DFT results

scheelite lutetium(III) phosphate | WC (remark: doubtful: it includes the strain energy of another functional's geometry) | enthalpy of formation -2.94 eV/atom [observed: LuPO4 (I41/amd): formation enthalpy -3.378 eV/atom (powder, 298.15 K, oxide-melt solution calorimetry)]
Cd2Zn4S3Se3 [Cm] | PET-MAD-S 1.6 (machine-learned potential) | enthalpy of formation -0.88 eV/atom
Ca2GaGeAs [P21/m] | TM (remark: doubtful: it includes the strain energy of another functional's geometry) | enthalpy of formation -0.69 eV/atom
CaPtSi [P2_1/c] | r2SCAN | enthalpy of formation -1.05 eV/atom
In3As2Sb [Cmc21] | r2SCAN+SOC (remark: doubtful: it includes the strain energy of another functional's geometry) | enthalpy of formation -0.32 eV/atom
Ta2MoGa2 [P4/mbm] | BLYP (remark: doubtful: it includes the strain energy of another functional's geometry) | enthalpy of formation -0.02 eV/atom
AuTe2Cl [Cm] | r2SCAN | enthalpy of formation -0.32 eV/atom
Sc2Pd2Ge3 [Cmcm] | HSE06 (remark: doubtful: it includes the strain energy of another functional's geometry) | enthalpy of formation -0.86 eV/atom
Rb2CaBr4 [C2/m] | PET-MAD-S 1.6 (machine-learned potential) | enthalpy of formation -2.26 eV/atom
InGa5BAs7 [R3m] | r2SCAN | enthalpy of formation -0.28 eV/atom
ZrNb2Te6 [C2/m], 2D sheet, 1 layer | LDA (remark: doubtful: it includes the strain energy of another functional's geometry) | enthalpy of formation -0.47 eV/atom
tetragonal caesium pertechnetate | SevenNet-l3i5 (machine-learned potential) | enthalpy of formation -1.71 eV/atom
RuCo4Al5 [P4/mmm] | r2SCAN | enthalpy of formation -0.57 eV/atom
Ag2Nb2SeS5 [Cm] | PBEsol | enthalpy of formation -0.72 eV/atom
PbGe4O9 [P-6c2] | MACE-MPA-0 (machine-learned potential) | enthalpy of formation -1.73 eV/atom
Au5Cu4Ga2 [C2/m] | optB88-vdW (remark: doubtful: it includes the strain energy of another functional's geometry) | enthalpy of formation -0.03 eV/atom
Cr4N [Fdd2] | LDA (remark: doubtful: it includes the strain energy of another functional's geometry) | enthalpy of formation -0.28 eV/atom
Ti3Ge [Cmcm] | HSE06 | enthalpy of formation -0.47 eV/atom
Au2GaTe3 [Cc] | r2SCAN+SOC (remark: doubtful: it includes the strain energy of another functional's geometry) | enthalpy of formation -0.17 eV/atom
Nb3Br8 [P-3m1], sheet, 1 layer | r2SCAN+D3(BJ) | enthalpy of formation -1.23 eV/atom
monoclinic Cu2SiS3 | r2SCAN (remark: doubtful: it includes the strain energy of another functional's geometry) | enthalpy of formation -0.56 eV/atom
ordered PtTe0.875Se0.125 [R3m] | SG4 (remark: doubtful: it includes the strain energy of another functional's geometry) | enthalpy of formation -0.32 eV/atom
Y2Ag2Te3Se [P-3m1] | MACE-MPA-0 (machine-learned potential) | enthalpy of formation -0.99 eV/atom
MgTiTa [P4/nmm] | PBEsol | enthalpy of formation 0.07 eV/atom
Zr2WSi2 [P4/mbm] | r2SCAN | enthalpy of formation -0.78 eV/atom
MnAl5 [P-62m] | PET-OMat-S (machine-learned potential) | enthalpy of formation -0.14 eV/atom
Ag3InGa2Se6 [C2/m] | r2SCAN | enthalpy of formation -0.39 eV/atom
CoNi2Se4 [C2/m] | PBEsol | enthalpy of formation -0.33 eV/atom
Sc2Pt7RhIn6 [Pm] | HSE06 | enthalpy of formation -0.84 eV/atom
La2Zn3Ga2 [C2/m] | optB86b-vdW (remark: doubtful: it includes the strain energy of another functional's geometry) | enthalpy of formation -0.48 eV/atom
RbNaZnS2 [C2/c] | r2SCAN | enthalpy of formation -1.22 eV/atom
InGa2Al3P6 [C2] | PBEsol | enthalpy of formation -0.45 eV/atom